First-principles data

Within DFT-PBEsol, B2AsSb (space group R3m) (+1.5% equibiaxial strain in (11-20)) (remark: without LO-TO splitting) is found to have a highest zone-center phonon of 650 cm⁻¹. GaBP2 (space group P3m1) was studied in PET-OMat-S (machine-learned potential), where its formation energy equals -0.14 eV per atom. the gallium aluminum phosphide GaAlP2 (space group P-4m2) (+3.6% equibiaxial strain in (110)) was studied in PBEsol on HSE06 bands + SOC, where its electron mobility at 300 K (mean over directions) equals 358.7 cm²/(V s), its electron mobility at 300 K (in the strained plane, on average) equals 461.7 cm²/(V s), its hole mobility at 300 K (mean over directions) equals 444.2 cm²/(V s), its hole mobility at 300 K (in the strained plane, on average) equals 357.2 cm²/(V s) and its hole mobility at 300 K (normal to the strained plane) equals 618.2 cm²/(V s). Within GFN1-xTB (tight binding), diamond-cubic Ge (at 0.5 gigapascals) is found to have a volume of 24.2 Å³ per atom. Measurements on Ge (Fd-3m) at ambient pressure find a volume of 22.63 Å³/atom (298 K, diffraction). Mg2Si (space group Fm-3m) was studied in DFT-PBEsol, where its volume equals 21.1 Å³ per atom. Experiment gives it a volume of 21.22 Å³/atom (diffraction). TaNb3 intermetallic (space group Fm-3m) was studied in DFT-PBEsol, where its density equals 10.90 g/cm³, its mean distance to the nearest neighbour equals 2.834 Å, its lattice constant a equals 6.544 Å, its mean distance from Nb to its 8 nearest neighbours equals 2.834 Å and its mean distance from Ta to its 8 nearest neighbours equals 2.834 Å. Within DFT-PBEsol, GaBAs2 (space group P-4m2) (uniaxial strain ∥ [110]: -3.6%, transverse dimensions constant) is found to have a mean distance to the nearest neighbour of 2.182 Å, a shortest distance from As to its first shell of neighbours of 2.121 Å and a longest distance from As to its first shell of neighbours of 2.366 Å. Within DFT-r2SCAN, the hafnium molybdenum niobium nitride Hf2MoNbN4 (space group I-4m2) is found to have a calculated band gap of 0.00 eV. Within DFT-r2SCAN, the tin silicide SnSi3 (space group P-4m2) (uniaxial strain ∥ [100]: -2.4%, transverse dimensions constant) is found to have a mean distance to the nearest neighbour of 2.414 Å, a shortest distance from Si to its first shell of neighbours of 2.365 Å and a longest distance from Si to its first shell of neighbours of 2.550 Å. Within DFT-PBEsol, the lead fluoride PbF2 (space group Fm-3m) is found to have a shear modulus (Hill average) of 24.18 GPa, a Young's modulus (Hill average) of 65.63 GPa, an elastic constant C11 of 112.8 GPa, an elastic constant C12 of 58.46 GPa and an elastic constant C44 of 22.37 GPa. Experiment gives it a shear modulus of 22.43 GPa (fluorite, 298 K, Hill average of single-crystal elastic constants, resonance), a Young's modulus of 60.6 GPa (β), a C11 of 91 GPa (cubic), a C12 of 47.2 GPa (fluorite, single crystal) and a C44 of 20.84 GPa (single crystal, single-crystal elastic measurement). rock-salt RbBr (at 1.5 gigapascals) was studied in DFT-PBE (remark: without LO-TO splitting), where its highest zone-center phonon equals 97 cm⁻¹. Experiment gives RbBr (Fm-3m) a highest zone-centre phonon of 88 cm⁻¹ (film, far-infrared transmission). Within DFT-r2SCAN, the vanadium phosphide VP (space group P6_3/mmc) is found to have a density of 4.971 g/cm³, a mean distance to the nearest neighbour of 2.365 Å, a lattice constant a of 3.378 Å, a lattice constant c of 11.07 Å and a mean distance from the V site to its 6 nearest neighbours of 2.393 Å. Experiment gives VP (hexagonal, P63/mmc) a density of 5 g/cm³ (theoretical density). Within PET-MAD-S 1.6 (machine-learned potential), zinc-blende CdTe (space group F-43m) (-1% equibiaxial strain in (001)) is found to have an energy relative to the unstrained cell of 0.601 meV/atom and a mean in-plane stress, positive in tension of -0.300 GPa. TiTaAl2 intermetallic (space group I4/mmm) was studied in PET-OMat-S (machine-learned potential), where its lowest optical phonon at the zone centre (negative if imaginary) equals 112.4 cm⁻¹. TiRuAl (space group I4mm) was studied in DFT-r2SCAN, where its volume equals 14.7 Å³ per atom. C15 HfW2 (-0.5% [111] uniaxial strain) was studied in PET-OMAD-S (machine-learned potential), where its volume equals 17.9 Å³ per atom. Experimentally, unstrained HfW2 (Fd-3m) has a volume of 18.23 Å³/atom (diffraction). the barium copper sulfide BaCu2S2 (space group I4/mmm) was studied in DFT-PBEsol, where its formation energy equals -1.01 eV per atom. Within MEAM (force field), fcc Pd (+2.4% [001] uniaxial strain) is found to have an energy relative to the unstrained cell of 2.256 meV/atom and a uniaxial stress, positive in tension of 2.115 GPa. Within DFT-PBEsol, HfCu2Al intermetallic (space group Fm-3m) (fixed TiCu2Al cell) is found to have an elastic constant C44 of 105.5 GPa, a Poisson's ratio (Hill average) of 0.344, a longitudinal speed of sound in a polycrystal of 5.466 km/s, a transverse speed of sound in a polycrystal of 2.666 km/s and an elastic Debye temperature of 376.9 K. the scandium indium nitride ScInN2 (space group R3m) (-1.6% equibiaxial strain in (0001)) was studied in DFT (LDA), where its calculated band gap equals 1.42 eV. Within DFT-PBEsol, rock-salt ScS (space group Fm-3m) is found to have a density of states within about 0.2 eV of the Fermi level of 0.504 states/eV per atom, a mean Fermi velocity of 7.556 10⁵ m/s, a Drude plasma energy (mean over directions) of 6.806 eV and a resistivity times mean free path, ρλ (mean over directions) of 8.412 10⁻¹⁶ Ω m². Within PBE0, AlPO4 (space group I-4) is found to have a calculated smallest direct gap of 8.304 eV. the lead mercury telluride Pb2HgTe3 (space group P-3m1) was studied in PET-OMat-S (machine-learned potential), where its formation energy equals -0.25 eV per atom. NiAgIr2 (space group P4/mmm) was studied in DFT-r2SCAN (remark: doubtful), where its mean Fermi velocity equals 3.120 10⁵ m/s.